{"formula": "MgMnIn₂F₆", "sg": "Fm-3m, #225", "xc": "MACE-MPA-0 (machine-learned potential)", "Voigt–Reuss–Hill shear modulus [GPa]": 27.47, "E_Hill [GPa]": 72.10, "stiffness matrix element C11 [GPa]": 104.2, "stiffness matrix element C12 [GPa]": 43.89, "stiffness matrix element C44 [GPa]": 25.82, "ν_VRH": 0.312}
{"formula": "rhombohedral GaLaO₃", "sg": "R-3c, #167", "xc": "MS0", "cell volume per atom [Å^3/atom]": 11.9, "experiment": "volume 11.91 Å³/atom (diffraction)"}
{"formula": "ScLaCS", "sg": "R3m, #160", "xc": "PET-OMat-S (machine-learned potential)", "ΔEf [eV atom⁻¹]": -1.14}
{"formula": "Pt₆MoZn", "sg": "P4/mmm, #123", "case": "lattice parameters set to MgMoPt₆ values", "xc": "r²SCAN", "mean NN distance [Å]": 2.762, "average Zn-site bond length (12 nearest neighbors) [Å]": 2.798}
{"formula": "Al₄Co₃Ru", "sg": "P4/mmm, #123", "xc": "PBEsol", "remark": "without LO-TO splitting", "highest optical phonon frequency at Γ [cm-1]": 419}
{"formula": "hexagonal FeInO₃", "case": "pressure: 3 GPa", "xc": "r²SCAN", "remark": "not the ground state", "cell parameter a [Å]": 3.339, "c [Å]": 12.11, "ρ [g/cc]": 6.209, "mean NN distance [Å]": 2.006, "minimum first-shell distance around Fe [Å]": 1.928, "largest Fe–ligand distance in the first coordination shell [Å]": 1.994, "experiment": "FeInO3 (P63/mmc) at ambient pressure: a = 3.327, c = 12.175 Å (296 K, diffraction)"}
{"formula": "rhombohedral NbKO₃", "case": "biaxial ε∥ = -2%, (11-20) plane", "xc": "r²SCAN+D3(BJ)", "frequency of the lowest Γ-point optical mode (negative values denote imaginary frequencies) [cm-1]": 84.26, "mean high-frequency relative permittivity": 5.122, "long-wavelength index of refraction (isotropic average)": 2.263, "experiment": "unstrained NbKO3 (Amm2): electronic permittivity 4.5 (single crystal, at 1060 nm, square of refractive index at 1.06 um), refractive index 2.23"}
{"formula": "ZnCd₂Te₃", "sg": "Cmc2₁, #36", "xc": "HSE06", "theoretical Eg (direct) [eV]": 1.694}
{"formula": "NbMn4Al", "sg": "F-43m", "xc": "r²SCAN", "net magnetic moment μ [μ_B/atom]": 2.03}
{"formula": "Mg4TeSe3", "sg": "P63mc", "xc": "r²SCAN", "cell volume per atom [Å^3/atom]": 27.9}
{"formula": "BiLi₆KO₆", "sg": "R-3m, #166", "xc": "MN15-L", "theoretical energy gap [eV]": 2.60}
{"formula": "ordered Cd₀.₇₅Zn₀.₂₅Te", "sg": "P-43m, #215", "xc": "r²SCAN", "cell parameter a [Å]": 6.445, "ρ [g/cc]": 5.662, "mean NN distance [Å]": 2.732}
{"formula": "Cd₄HgS₂Te₃", "sg": "R3m, #160", "xc": "Stillinger-Weber (force field)", "Voigt–Reuss–Hill shear modulus [GPa]": 23.01, "E_Hill [GPa]": 59.44, "stiffness matrix element C11 [GPa]": 77.99, "stiffness matrix element C12 [GPa]": 31.38, "stiffness matrix element C13 [GPa]": 30.55, "stiffness matrix element C33 [GPa]": 88.06}
{"formula": "GaTi₅", "sg": "Cmmm, #65", "case": "uniaxial strain ε = +2% along [001]", "xc": "r²SCAN", "largest Ti–ligand distance in the first coordination shell [Å]": 2.905}
{"formula": "Co2Ge2Si", "sg": "P-3m1", "xc": "WC", "mean density of states in a window of roughly ±0.2 eV centred on EF [states/eV per atom]": 0.500}
{"formula": "ZrTiY", "sg": "P3m1, #156", "xc": "PBEsol", "ΔEf [eV atom⁻¹]": 0.22}
{"formula": "Ir2CuZn", "sg": "P4mm", "xc": "HSE06", "cell volume per atom [Å^3/atom]": 13.6}
{"formula": "Sn₄Fe₂RuIrSr₂", "sg": "C222, #21", "case": "lattice parameters set to Sr₂IrRuFe₂Ge₄ values", "xc": "HSE06", "theoretical energy gap [eV]": 0.00}
{"formula": "MgBaSb", "sg": "I4/mmm, #139", "xc": "PET-OMat-S (machine-learned potential)", "cell volume per atom [Å^3/atom]": 33.6}
{"formula": "Al5As3Sb2", "sg": "Imm2", "xc": "PET-MAD-S 1.6 (machine-learned potential)", "bulk modulus B [GPa]": 60}
{"formula": "Au₂RbKCs₂P₂", "sg": "Pm, #6", "case": "pressure: 8 GPa", "xc": "HISS+SOC", "frequency of the lowest Γ-point optical mode (negative values denote imaginary frequencies) [cm-1]": 55.52}
{"formula": "Au₂IrAg₃", "sg": "P4/mmm, #123", "xc": "PBEsol", "frequency of the lowest Γ-point optical mode (negative values denote imaginary frequencies) [cm-1]": 44.26}
{"formula": "Cd4ZnS4Se", "sg": "R3m", "case": "+2.4% biaxial strain in the (0001) plane", "xc": "HSE06", "theoretical energy gap [eV]": 1.98}
{"formula": "GaNi₈", "sg": "I4/mmm, #139", "xc": "r²SCAN", "mean NN distance [Å]": 2.454, "cell parameter a [Å]": 7.423, "c [Å]": 3.513, "average Ni-site bond length (12 nearest neighbors) [Å]": 2.476}